Formula; Space group; Case; Theory; Remark; Result; lab value
gaseous ZnHF⁺; -; doublet, cation of: fluorohydridozinc; ωB97X-D3(BJ); -; "net Hirshfeld charge on the Zn atom 1.00 e; net Hirshfeld charge on the H atom 0.26 e; net Hirshfeld charge on the F atom -0.26 e; unpaired spin population on zinc from Hirshfeld analysis 0.26; unpaired spin population on hydrogen from Hirshfeld analysis 0.70; unpaired spin population on fluorine from Hirshfeld analysis 0.04"; -
initially bare rutile TiO2(110), after replacing 0.9 O per nm² by 2 F each; -; 1.15 nm² cell; r²SCAN+rVV10; "a rebuilt layer, which a real surface needn't reach; from a provisional projection; sensitive to the slab's thickness"; "mean ICOHP in the starting surface of the titanium–oxygen back bonds that remain intact, surface Ti subsequently bonded to 1 added F -3.94 eV; avg. ICOHP (Ti–O back bonds, intact), after modification, surface Ti bound to 1 added F -4.28 eV"; -
bare Si(001)-2×1; -; band of the Ge-H stretch of GeH bonded to B, Ge and two Si (one mode per cell) at the reacting site after the step BH3(g) → BH2* + H* (at the two atoms of one dimer (bare Ge and bare Ge)), 2.4 nm² cell; PBEsol; the product may have lower forms; vibrational frequency in the harmonic approximation 1936 cm^-1; -
low-density amorphous structure of InGaZnO4 at 5.53 grams per cubic centimetre; -; "In atom (bonded to 5 O; 3.77 Å from the defect) at interstitial H (charge -1; as a hydroxyl; nearest metals Ga at 2.4 Å, In at 2.6 Å, In at 2.8 Å, Ga at 2.8 Å and In at 2.8 Å)"; HSE06 on r²SCAN geometries; "such values missed their lab check, which had only other elements; a learned potential made the glass; the structure isn't a minimum in HSE06; metals trap two of the electrons, and in HSE06 such forms are almost never as stable as charge +1; includes a lasting rearrangement of the glass"; ¹¹⁵In NQCC (C_Q) -313 MHz; -
surface step CH2C(CH)CH2* + O* → CH2C(C)CH2* + OH* on the (10-11) face of ruthenium; -; -; harmonic transition-state theory on RPBE//rev-vdW-DF2; -; "log10 of the forward reaction rate per site in s⁻¹ at unit coverages and 200 °C 2.5; log10 of the forward reaction rate per site in s⁻¹ at unit coverages and 300 °C 4.4; log10 of the forward reaction rate per site in s⁻¹ at unit coverages and 400 °C 5.7; log10 of the reverse reaction rate per site in s⁻¹ at unit coverages and 300 °C 4.2"; -
zinc-doped Hf0.5Zr0.5O2, antipolar orthorhombic phase (Pbca), 9.38% of cation sites doped, 4.69% of oxygen sites vacant as compensation; -; stress-free, one quasi-random Zr15Hf14Zn3O61 cell; PBEsol; not checked against measurements; energy difference from the polar Pca2_1 phase, E − E(Pca2_1) -9.2 meV per formula unit; -
gas-phase reaction Ru(hfac)2(CO)2 → Ru(hfac)(CO)2 + hfac; -; hfac: hexafluoroacetylacetonate; optB88-vdW//PBE0-D3(BJ); not checked against measurements; ΔH_298K of reaction 358.3 kJ mol⁻¹; -
gas-phase reaction Be(OMe)2 → Be(OMe) + OMe; -; -; a collision-limit estimate on r²SCAN-D4//PBE0-D3(BJ); not checked against measurements; "log10 of the upper limit to the high-pressure-limit rate constant (s⁻¹) at 200 °C -35.3; log10 of the upper limit to the high-pressure-limit rate constant (s⁻¹) at 300 °C -26.1; log10 of the upper limit to the high-pressure-limit rate constant (s⁻¹) at 400 °C -19.7"; -
entrance-channel complex of the gas-phase RhCl(CO)2 + SiCl3 → Rh(CO)2 + SiCl4 abstraction; -; doublet; ωB97M-V//ωB97X-D3(BJ); not checked against measurements; enthalpy minus the summed enthalpies of the isolated reactants, all at 298 K -187.3 kJ mol⁻¹; -
beta-Ga2O3; C2/m; As on O's site, on the O site with 4 Ga neighbours at a mean 2.01 Å, net spin 0 μB at charge +5 and 1 μB at charge +4; DD-r²SCAN; "it has rearranged away from the named sites; the same atoms are lower as another defect; one charge is never the lowest (negative U); an unsure charge correction; the host also self-traps holes; from an extrapolated curve; such barriers missed their lab check, and real ones can be far lower"; Marcus barrier for hole capture in charge state +4 0.15 eV; -
a-InGaZnO (In:Ga:Zn = 4:2:3); -; Ga atom (bonded to 4 O at 1.84 to 1.89 Å), defect-free, quenched sample 1; HSE06 on r²SCAN geometries; "such values missed their lab check; a learned potential made the glass"; ⁷¹Ga C_Q -18.6 MHz; -
F on O's site in amorphous In2O3; -; mean over sites, Fermi level at the conduction band minimum, against ½F2 and ½O2; HSE06; "a learned potential made the glass; not checked against measurements; the sites that gave a value needn't be typical; some sites trap no further electrons; some of its traps are shallow in r2SCAN, and may ionise in a larger cell"; E_f (q = -1) 0.93 eV; -
aqueous [WO(OH)2(H2O)3]²⁺ ion; -; octahedral, singlet; B3LYP-D4/C-PCM with 12 explicit outer waters; -; "mean bond length ⟨W–O_oxo⟩ 1.717 Å; W–O(H) bond length (avg.) 1.842 Å; d_avg(W–OH₂) 2.144 Å; mean count of donated hydrogen bonds to outer-sphere water 7.7; average number of HBs accepted from the outer solvating waters 0.3"; -
oxygen-deficient Sr-doped rutile TiO2 (1 Ti-site Sr and 1 O vacancy in 8 f.u.); -; lowest arrangement found, stress-free, space group Cm, the ideal rutile cell's axes a ≤ b, single domain at 0 K and fixed strain; LDA; "the same calculation in r2SCAN+rVV10 missed its lab check; a very soft mode makes the permittivity uncertain along one axis; the cell is polar, so this may be a frozen ferroelectric's response; its symmetry isn't settled; undoped rutile TiO2 comes out much too soft"; "lowest principal value of the static dielectric constant κ 11.5; intermediate principal static dielectric constant 26.6; lower bound on the highest principal static permittivity 41"; -
surface-fluorinated α-Al2O3(0001), 15.3 F nm⁻²; -; ligand transfer F* + GeCl4 → Cl* + GeFCl3, which hands Cl to a top Al atom (originally bonded to 3 O and 3 F), 1.37 nm² cell; ωB97M-V//r²SCAN+rVV10; "not checked against measurements; a surface atom is also pulled from its site"; reaction energy from the separated reactants to the adsorbed products, before desorption 2.10 eV; -
cyclo[CCH2CH2CHCHCHCH2CH] adsorbed on Al/Ir-terminated IrAl(110); -; -; RPBE//rev-vdW-DF2; the same calculation in rev-vdW-DF2 missed its lab check; ΔEf [CH4(g)/H2(g) reference] 10.22 eV; -
Ca2AgSi3; Fmmm; axes a < b < c; r2SCAN; -; "lattice constant a 8.294 Å; b-axis lattice constant 8.657 Å; unit cell dimension c 14.351 Å"; a = 8.315, b = 8.646, c = 14.391 Å (diffraction, on the paper's own axes)
additional ruthenium atom in the amorphous Ru50Ti50 matrix; -; relaxed from the largest voids, mean over sites; PBEsol on r²SCAN geometries; "not checked against measurements; a learned potential made the glass; some hops don't start from their lowest state; the glass settled further at some sites; some hops end in hardly any well"; E_sol(TS) of the lowest-barrier hop, ref. bulk Ru 0.71 eV; -
a-SiO2 with a surface OH coverage of 4.1 per nm²; -; "reaction [C4H9O3P]H* + Ru(EtCp)(dmpd) → [C4H9O3P]Ru(EtCp)* + Hdmpd (Ru(EtCp)(dmpd) = (2,4-dimethylpentadienyl)(ethylcyclopentadienyl)ruthenium) at a full inhibitor layer of butylphosphonic acid (bound by BuPO3H2 + OH* → PC4H10O3* + H2O; 3.4 per nm²), less one molecule per cell,, 1.45 nm² cell"; ωB97M-V//r²SCAN+rVV10; "not checked against measurements; from a constrained structure, not a true saddle; one patch of a glass that a learned potential made; the slab has a lower form"; "saddle-point energy relative to the isolated reactants 0.07 eV; activation barrier relative to the adsorbed state 1.14 eV"; -
zinc blende Al0.67Sc0.33N with O on 6.25% of the anion sites and compensating vacancies on 2.08% of the cation sites; -; stress-free, one quasi-random Al31Sc16N45O3 cell; LDA; the same calculation in HSE06 missed its lab check; calculated band gap (counting any defect levels) 1.92 eV; -
a-LaAlO3; -; reaction La-O + NH3 → La-NH2 + H-O of one molecule with one La-O bond, mean over 3 typical bonds; r²SCAN on r²SCAN+rVV10 geometries; "the same calculation in r2SCAN+rVV10 missed its lab check on reaction energies; a learned potential made the glass; the search is unsure in glasses with a metal; at some sites the attacked bond doesn't fully break"; E(product) − E(empty glass) − E(free molecule) 1.71 eV; -
formation of SiH3SiH2* and H* from Si2H6* on the Ni/Si-terminated NiSi(111) slab at an initial coverage of 2.6 Si* per nm²; -; 1.16 nm² cell; RPBE//rev-vdW-DF2; not checked against measurements; reaction energy relative to isolated adsorbed species, without coadsorbate interactions -0.80 eV; -
Si–C scission (cluster: SiF3-CH3, model for: low-k SiCOH, etchant: aq. F⁻); -; no further explicit waters, etchant at 1 mol/L, associative path; DLPNO-CCSD(T)/CBS//B3LYP-D4 plus ωB97M-V/SMD solvation; "this method missed its lab check; no saddle was found, so a constrained structure stands in for it; in ωB97M-V/SMD it lies below a neighboring minimum, so is no barrier from that side; with so few waters the separated reactants lie too high, so the etchant seems too reactive"; Gibbs free energy change at 25 °C from the separated reactants to transition state 1 (Si-F bond-forming step) 15.8 kJ mol⁻¹; -
F-terminated m-HfO2(-111) (18.3 F nm⁻²); -; reaction Hf* + 4 F* + 2 CO(g) → Hf vacancy + HfF4(CO)2(g) at a top Hf atom (originally bonded to already come out onto the surface, 6.3 Å from its site, and has 6 F), in a rebuilt form of the surface, 1.31 nm² cell; HSE06-D3(BJ)//r²SCAN+rVV10; "not checked against measurements; the surface has many rebuilt forms, and lower ones may exist; the surface is metastable, as it has a lower form"; overall reaction energy, normalised to the number of atoms removed 2.10 eV; -